DFT results

Crystal  Symmetry  System  Functional  Result  expt.
TaNbSi3C5  P3m1  +2% uniaxial strain along [1-100]  BEEF-vdW  density of states within about 0.2 eV of the Fermi energy 0.343 states/eV per atom; strain energy per atom 4.983 meV/atom; longitudinal stress in uniaxial tension (+) or compression (−) 6.748 GPa  -
L10 NiFe  P4/mmm  -  DFT-LDA  density of states within about 0.2 eV of the Fermi energy 0.693 states/eV per atom; mean magnitude of the group velocity on the Fermi surface 4.227 10⁵ m/s; spin polarization near EF -11.42 %; maximum local spin moment 2.414 μB  NiFe (alloy, Fm-3m): ordered moment = 2.6 μB (for Fe, neutron diffuse scattering)
In2SnS  Pmn2_1  on the lattice of In2SnSe  HSE06 hybrid DFT  density of states within about 0.2 eV of the Fermi energy 0.084 states/eV per atom  -
Hg2GeSiAs4  I-42m  on the lattice of Hg2SnSiAs4  r2SCAN meta-GGA  density of states within about 0.2 eV of the Fermi energy 0.207 states/eV per atom  -
MnPdP  P-62m  spins up-up-down  DFT-LDA  density of states within about 0.2 eV of the Fermi energy 0.741 states/eV per atom; spin polarization near EF -5.25 %; maximum local spin moment 2.598 μB; energy relative to the ferromagnetically initialized state 67.56 meV per Mn atom  -
EuCo4Sb3  P4/mmm  -  PBEsol+U  density of states within about 0.2 eV of the Fermi energy 0.737 states/eV per atom; spin polarization near EF 9.06 %; maximum local spin moment 6.728 μB  -
CdO  Fm-3m  -0.8% biaxial strain in the (001) plane  r2SCAN meta-GGA  density of states within about 0.2 eV of the Fermi energy 0.040 states/eV per atom; strain energy per atom 1.259 meV/atom; average of the two in-plane principal stresses (tension taken as positive) -1.917 GPa  -
Mn4GaAl  Cmmm  -  optB88-vdW  density of states within about 0.2 eV of the Fermi energy 1.016 states/eV per atom  -
layered perovskite Sr2MoO4  I4/mmm  +2% uniaxial strain along [001]  HSE06 hybrid DFT  density of states within about 0.2 eV of the Fermi energy 0.138 states/eV per atom  -
YAs  Pm-3m  on the lattice of YSb  DFT-LDA  density of states within about 0.2 eV of the Fermi energy 0.597 states/eV per atom  -
SnHfReS6  P3m1  -  PBEsol+SOC  density of states within about 0.2 eV of the Fermi energy 0.284 states/eV per atom; maximum local spin moment 0.764 μB; maximum on-site orbital magnetic moment (absolute value) 0.202 μB  -
Ni3Si  Pm-3m  -1% biaxial strain in the (110) plane  HSE06 hybrid DFT  density of states within about 0.2 eV of the Fermi energy 0.319 states/eV per atom; mean magnitude of the group velocity on the Fermi surface 1.967 10⁵ m/s; strain energy per atom 2.859 meV/atom; average of the two in-plane principal stresses (tension taken as positive) -4.477 GPa  -
NbZrSTe3  P3m1  -  optPBE-vdW  density of states within about 0.2 eV of the Fermi energy 0.754 states/eV per atom  -
CO2  Fm-3m  at 4 GPa  r²SCAN+rVV10  density of states within about 0.2 eV of the Fermi energy 0.598 states/eV per atom; mean magnitude of the group velocity on the Fermi surface 4.195 10⁵ m/s; enthalpy difference with respect to the P42/mnm structure 3569 meV/atom  -
Co2Cu7  P-31m  on the lattice of Co2Pt7  r2SCAN meta-GGA  density of states within about 0.2 eV of the Fermi energy 0.576 states/eV per atom; spin polarization near EF -51.48 %; maximum local spin moment 1.998 μB  -
MgPtNiIn  F-43m  +1% uniaxial strain along [111]  DFT (PBEsol)  density of states within about 0.2 eV of the Fermi energy 0.513 states/eV per atom; mean magnitude of the group velocity on the Fermi surface 6.655 10⁵ m/s; strain energy per atom 0.801 meV/atom; longitudinal stress in uniaxial tension (+) or compression (−) 1.805 GPa  -